crystal  space group  system  functional  remark  volume [Å³ per atom]  measured
CsRbPdC2  P3m1  -  r2SCAN+rVV10  -  27.3  -
WCoNi<sub>2</sub>Ge<sub>2</sub>  P4mm  -  PET-OMat-S (machine-learned potential)  -  13.3  -
RbNaPb2Bi2  P3m1  -  HSE06  -  38.5  -
BaHfSn<sub>2</sub>O<sub>6</sub>  P4mm  -  MACE-MPA-0 (machine-learned potential)  -  14.6  -
Ga<sub>5</sub>Al<sub>3</sub>TeSe<sub>7</sub>  P3m1  biaxially strained by -2.25% in the (0001) plane  HSE06+D3  -  25.1  -
CaAu<sub>4</sub>In<sub>2</sub>  I4/mmm  -  PET-MAD-S 1.6 (machine-learned potential)  -  20.8  -
Ta<sub>3</sub>N<sub>5</sub> (tantalum(V) nitride)  Cmcm  -  PBEsol  -  12.7  volume = 12.73 Å³/atom (diffraction)
Ga<sub>4</sub>NAs<sub>3</sub>  Cm  under 2.5 GPa pressure  r2SCAN  -  19.0  -
RuInO<sub>4</sub>  P2<sub>1</sub>/c  biaxially strained by +1.5% in the (001) plane  PBEsol  doubtful  11.8  -
TaNb<sub>2</sub>MoW<sub>12</sub>  Fmmm  under 8 GPa pressure  r2SCAN  -  15.8  -
CaLaSe<sub>2</sub>  P4/mmm  biaxially strained by +0.75% in the (001) plane  PBEsol  -  26.8  -
BaCa<sub>3</sub>Mg<sub>4</sub>P<sub>4</sub>H<sub>4</sub>  I4mm  -  r2SCAN  -  18.7  -
Ti<sub>3</sub>NO<sub>2</sub>  P-3m1  -  r2SCAN  -  9.7  -
Zr<sub>2</sub>Sc<sub>4</sub>FeAs<sub>2</sub>  Amm2  -  r2SCAN  -  19.7  -
36H-silicon carbide  -  uniaxial strain ε = +4.5% along [0001]  EDIP (force field)  -  10.7  unstrained SiC (P3m1): volume = 10.33 Å³/atom (diffraction)
Mo<sub>3</sub>S<sub>4</sub>Se<sub>2</sub>  Cm  biaxially strained by +3% in the (001) plane  rev-vdW-DF2  -  19.2  -
tetragonal yttrium niobate  I4<sub>1</sub>/a  under 6 GPa pressure  MACE-MPA-0 (machine-learned potential)  -  12.4  YNbO4 (C2/c) at ambient pressure: volume = 12.36 Å³/atom (diffraction)
HfZr<sub>2</sub>PtAu<sub>2</sub>Al<sub>3</sub>  Amm2  biaxially strained by -4.5% in the (001) plane  r2SCAN  -  17.3  -
ZnRhCl<sub>6</sub>  R-3  -  SevenNet-l3i5 (machine-learned potential)  -  21.5  -
Hf<sub>3</sub>Nb<sub>2</sub>O<sub>10</sub>  R-3m  -  r2SCAN  -  10.5  -
SnPtS4  P-4m2  -  HSE06  -  21.9  -
C4H5NO4S  P-1  -  r2SCAN+D3(BJ)  -  9.8  volume = 10.29 Å³/atom (150 K, diffraction)
Cd<sub>2</sub>Pb<sub>3</sub>Sn<sub>3</sub>S<sub>8</sub>  Pmm2  uniaxial strain ε = +1.5% along [100]  SevenNet-l3i5 (machine-learned potential)  -  24.9  -
HgNiC<sub>4</sub>N<sub>4</sub>S<sub>4</sub>  I-4  -  r2SCAN  -  20.9  -